{"compound": "orthorhombic AlCrS3", "space_group": "Cmc21, No. 36", "method": "DFT-HSE06", "theoretical bandgap energy [eV]": 2.1}
{"compound": "rhombohedral TaSe2", "space_group": "R-3m, No. 166", "system": "-1.5% uniaxial strain along [11-20]", "method": "HSE06+D3(BJ)", "DOS near EF (about ±0.2 eV) [states/eV per atom]": 0.402, "average Fermi velocity [10⁵ m/s]": 6.725, "strain energy [meV atom⁻¹]": 2.088, "axial stress under uniaxial loading (tensile positive) [GPa]": -2.203}
{"compound": "Sc3In3GaN7", "space_group": "R3m", "system": "+0.5% biaxial strain in the (0001) plane", "method": "DFT-r2SCAN", "min. optical phonon freq. at Γ (imag. as negative) [cm-1]": 65.74, "average high-frequency dielectric constant": 8.809, "mean long-wavelength refractive index": 2.968}
{"compound": "rhombohedral ZnAg3CuHf", "space_group": "R3m, No. 160", "method": "DFT-r2SCAN", "min. optical phonon freq. at Γ (imag. as negative) [cm-1]": -41.90}
{"compound": "monoclinic HfLiCsBr4Cl2", "space_group": "C2, No. 5", "method": "DFT-PBEsol", "remark": "without LO-TO splitting", "highest Γ-point phonon frequency [cm-1]": 292}
{"compound": "tetragonal TaTi2Sb", "space_group": "P4/mmm, No. 123", "system": "on the lattice of Ti2TaBi", "method": "DFT-PBEsol", "DOS near EF (about ±0.2 eV) [states/eV per atom]": 0.743, "average Fermi velocity [10⁵ m/s]": 3.294}
{"compound": "orthorhombic Bi2MgBa2", "space_group": "Cmc21, No. 36", "method": "PET-MAD-S 1.6 (machine-learned potential)", "heat of formation [eV/atom]": -1.0}
{"compound": "orthorhombic Hg3BeS2Se2", "space_group": "Fmm2, No. 42", "method": "DFT-r2SCAN", "volume per atom [Å³/atom]": 24}
{"compound": "cubic ZnTe", "space_group": "F-43m, No. 216", "system": "-1.2% uniaxial strain along [110]", "method": "SG4", "volume per atom [Å³/atom]": 28, "measured": "unstrained ZnTe (F-43m): volume 28.22 Å³/atom (diffraction)"}
{"compound": "wurtzite GaP", "space_group": "P63mc", "system": "+1.5% biaxial strain in the (11-20) plane", "method": "BLYP", "volume per atom [Å³/atom]": 22, "measured": "unstrained GaP (F-43m): volume 20.24 Å³/atom (diffraction)"}
{"compound": "trigonal Ga2In4N3As3", "space_group": "P3m1, No. 156", "method": "DFT-r2SCAN", "density [g/cm³]": 6.045, "average nearest-neighbor distance [Å]": 2.213, "cell length a [Å]": 3.795, "lattice parameter c [Å]": 19.07, "mean distance between the nitrogen site and the 4 closest atoms [Å]": 2.198}
{"compound": "Sb4SeTe5", "space_group": "R-3m", "method": "r²SCAN+rVV10", "cell length a [Å]": 4.243, "lattice parameter c [Å]": 61.29, "density [g/cm³]": 6.275, "average nearest-neighbor distance [Å]": 3.010}
{"compound": "monoclinic Bi3Pt2Fe2Zr4Sb", "space_group": "C2, No. 5", "method": "DFT-r2SCAN", "remark": "without LO-TO splitting", "highest Γ-point phonon frequency [cm-1]": 242}
{"compound": "A15 Cr3Ge", "method": "CHGNet 0.3.0 (machine-learned potential)", "volume per atom [Å³/atom]": 12}
{"compound": "tetragonal AlGaK2O4", "space_group": "I-4, No. 82", "method": "MACE-MPA-0 (machine-learned potential)", "min. optical phonon freq. at Γ (imag. as negative) [cm-1]": 79.66}
{"compound": "K2MgTe2", "space_group": "Ibam", "method": "DFT-PBEsol", "B0 [GPa]": 18}
{"compound": "tetragonal Al3AgNiPt", "space_group": "P4mm, No. 99", "system": "on the lattice of PtNiCuAl3", "method": "DFT-HSE06", "min. optical phonon freq. at Γ (imag. as negative) [cm-1]": 85.73}
{"compound": "cubic Sn3YAs4", "space_group": "Pm-3m, No. 221", "method": "DFT-r2SCAN", "density [g/cm³]": 6.361, "average nearest-neighbor distance [Å]": 2.897, "cell length a [Å]": 5.793, "mean nearest-neighbour (NN) distance of tin for a coordination number of 6 [Å]": 2.897, "mean nearest-neighbour (NN) distance of yttrium for a coordination number of 6 [Å]": 2.897}
{"compound": "orthorhombic Pb3Pt4Ti4Si", "space_group": "Pmm2, No. 25", "method": "DFT-PBEsol", "remark": "without LO-TO splitting", "highest Γ-point phonon frequency [cm-1]": 324}
{"compound": "Ba2CuO3", "space_group": "Immm", "method": "HISS", "volume per atom [Å³/atom]": 17}
{"compound": "orthorhombic Al2GaCo", "space_group": "Cmcm, No. 63", "method": "DFT-PBEsol", "Debye temperature from elastic constants [K]": 444.7}
{"compound": "tetragonal Fe2CrCSn", "space_group": "P4/mmm, No. 123", "system": "-3% uniaxial strain along [001]", "method": "DFT-PBEsol", "volume per atom [Å³/atom]": 11}
{"compound": "trigonal CdSnTe2", "space_group": "P3m1, No. 156", "system": "+3% biaxial strain in the (0001) plane", "method": "vdW-DF3-opt2", "strain energy [meV atom⁻¹]": 9.787, "mean in-plane stress σ∥ (positive = tensile) [GPa]": 1.419}
{"compound": "cubic SnPtLuLi", "space_group": "F-43m, No. 216", "method": "DFT-PBEsol", "B0 [GPa]": 110}